First-principles data

crystal & space group & case & method & remark & result & measured \\
\hline
zirconium monosulfide & P4/nmm, #129 & +1.6% (110) biaxial strain, out-of-plane dimension fixed & optB88-vdW & - & average DOS within approximately ±0.2 eV of the Fermi level 0.735 states/eV per atom; strain energy 8.330 meV atom⁻¹; mean in-plane stress σ$_{∥}$ (positive = tensile) 4.447 GPa & - \\
potassium tantalum oxide & Pm$\bar{3}$m, #221 & +2.4% shear deformation between [001] and [110] & PET-OMat-S (machine-learned potential) & - & lowest q = 0 optical phonon frequency ν$_{opt}$ (minus sign if imaginary) -46.18 cm^-1 & - \\
barium tungsten oxide (Ba$_{2}$WO$_{4}$) & I4/mmm, #139 & - & DFT-r2SCAN & - & bulk modulus 136 GPa & - \\
indium gallium phosphide (InGa$_{2}$P$_{3}$) & C222, #21 & - & DFT-HSE06 & - & theoretical band gap E$_{g}$ 2.01 eV & - \\
Al$_{3}$PSb$_{2}$ & I$\bar{4}$m2, #119 & at 6 GPa & DFT-r2SCAN & without LO-TO splitting & top zone-centre optical mode 418 cm^-1 & - \\
Ga3Al2N5 & I-4m2 & at 6 GPa & mBEEF & - & theoretical direct gap E$_{g}$,dir 3.159 eV & Al0.4Ga0.6N (alloy, wurtzite, P63mc): band gap 4.22 eV (film, 295 K, optical transmission) \\
LaGeTaO$_{6}$ & P$\bar{3}$1c, #163 & - & r²SCAN+D3(BJ)-ATM & - & volume 13.2 Å³ per atom & - \\
scandium silver carbide (Sc$_{2}$AgC) & R$\bar{3}$m, #166 & - & DFT-PBEsol & - & c$_{13}$ 75.66 GPa; c$_{33}$ 111.8 GPa; c$_{44}$ 42.20 GPa; Drude plasma energy ħω_p averaged over directions 3.774 eV; intraband plasma energy for polarisation parallel to the basal plane 4.101 eV; ħω_p,c 3.014 eV & - \\